Simulation summary

As measured, Sr2YRuO6 (P21/c) has an ordered moment of 1.96 μB (powder, for Ru, neutron diffraction).
Q: What does GGA-PBEsol give for strontium yttrium ruthenate (space group C2/m, no. 12)?
A: The maximum local spin moment is 1.934 Bohr magnetons.

Experimentally, DyHO2 (P21/m) has an ordered moment of 9.4 μB (monoclinic, for Dy, 4.2 K).
Task: estimate the TASK result for DyHO2 (space group P21/m, no. 11).
Answer: maximum local spin moment 4.791 Bohr magnetons